First-principles data

Q: What does PBE+D3(BJ) give for the point defect Nb_Ta in TaWS2Se2 (P-6m2) (sublattice concentration 1/4)?
A: The lattice constant a is 3.291 Å, the lattice constant c is 12.31 Å, the mean distance from the doped site to its 6 nearest neighbours is 2.466 Å and the change in volume per atom is -0.058 %.

Experiment gives Mn2RuSi (F-43m) a = 5.826 Å.
Task: estimate the DFT (PBEsol) result for inverse Heusler Mn2RuSi (remark: doubtful).
Answer: lattice constant a 5.718 Å, density 8.491 g/cm³, mean distance to the nearest neighbour 2.476 Å and shortest distance between two atoms 2.476 Å

Q: What does DFT (PBE) give for LiAg3Cl4 (C2/m)?
A: The lattice constant a is 12.96 Å, the lattice constant b is 3.872 Å, the lattice constant c is 6.798 Å, the density is 4.671 g/cm³, the mean distance to the nearest neighbour is 2.703 Å and the β of the conventional cell is 100.1 °.

Task: estimate the DFT-LDA result for the point defect C_N (site 2 of 2) in orthorhombic magnesium germanium nitride (Pna21) (doped with 12.5% carbon).
Answer: lattice constant a 5.452 Å, lattice constant b 6.606 Å, lattice constant c 5.221 Å, mean distance from the doped site to its 4 nearest neighbours 2.025 Å and change in volume per atom 2.156 %

Q: What does DFT (PBE) give for Mg substituting for Li in Li2PNO6 (R32) (1 in 8)?
A: The lattice constant a is 4.918 Å, the lattice constant c is 15.62 Å, the mean distance from the doped site to its 6 nearest neighbours is 2.128 Å and the change in volume per atom is -1.038 %.

Task: estimate the rev-vdW-DF2 result for the point defect Si_Sb (5-fold site) in antimonselite (antimony selenide) (doped with 6.25% silicon).
Answer: lattice constant a 11.89 Å, lattice constant b 3.995 Å, lattice constant c 11.44 Å, mean distance from the doped site to its 5 nearest neighbours 2.657 Å and change in volume per atom -0.762 %

Task: estimate the DFT (PBEsol) result for the point defect Nb_Mo (site 1 of 2) in MoSiC2 (P3m1) (sublattice concentration 1/8).
Answer: lattice constant a 3.097 Å, lattice constant c 11.01 Å, mean distance from the doped site to its 4 nearest neighbours 2.094 Å and change in volume per atom 0.573 %

Measurements on MoB4 (hexagonal) find a density of 6.18 g/cm³ (theoretical density).
Task: estimate the DFT (PBE) result for molybdenum tetraboride (Immm).
Answer: lattice constant a 2.962 Å, lattice constant b 4.978 Å, lattice constant c 5.774 Å, density 5.429 g/cm³, mean distance to the nearest neighbour 1.864 Å and shortest distance between two atoms 1.778 Å

Task: estimate the DFT (PBEsol) result for Ta2VW3 (Cmmm).
Answer: lattice constant a 3.163 Å, lattice constant b 4.518 Å, lattice constant c 13.28 Å, density 16.88 g/cm³, mean distance to the nearest neighbour 2.680 Å and shortest distance between two atoms 2.602 Å

Q: What does DFT (PBEsol) give for TiMnB (Fmmm)?
A: The lattice constant a is 4.369 Å, the lattice constant b is 7.129 Å, the lattice constant c is 7.704 Å, the density is 6.290 g/cm³, the mean distance to the nearest neighbour is 2.222 Å and the mean distance from Ti to its 15 nearest neighbours is 2.586 Å.

Q: What does DFT (PBEsol) give for MgMn4O6 (P-1)?
A: The lattice constant a is 4.962 Å, the lattice constant b is 5.254 Å and the lattice constant c is 5.679 Å.

Q: What does DFT (PBE) give for MgZn2O3 (P3m1)?
A: The lattice constant a is 3.295 Å and the lattice constant c is 15.73 Å.

Q: What does DFT (PBE) give for Sb substituting for Sn (next to 1 Ge and 3 Si) in Sn4GeSi3 (Pm) (12.5% Sb)?
A: The lattice constant a is 7.561 Å, the lattice constant b is 4.308 Å, the lattice constant c is 7.478 Å, the mean distance from the doped site to its 4 nearest neighbours is 2.754 Å and the change in volume per atom is 1.049 %.

Task: estimate the DFT (PBE) result for the point defect N_O (next to 1 Al) in AlYO3 (P3m1) (doped with 16.7% nitrogen).
Answer: lattice constant a 3.316 Å, lattice constant c 6.891 Å, mean distance from the doped site to its nearest neighbour 1.858 Å and change in volume per atom 3.448 %

Q: What does PBE+D3(BJ) give for HfTiN2Br2 (Pmm2)?
A: The lattice constant a is 3.456 Å, the lattice constant b is 4.018 Å, the lattice constant c is 8.448 Å, the density is 5.862 g/cm³, the mean distance to the nearest neighbour is 2.253 Å and the mean distance from Ti to its 4 nearest neighbours is 2.037 Å.

Q: What does PBE+D3(BJ) give for Cd2In2O5 (P-3m1)?
A: The lattice constant a is 3.342 Å, the lattice constant c is 12.47 Å, the density is 7.357 g/cm³, the mean distance to the nearest neighbour is 2.242 Å and the mean spacing of the layers is 12.47 Å.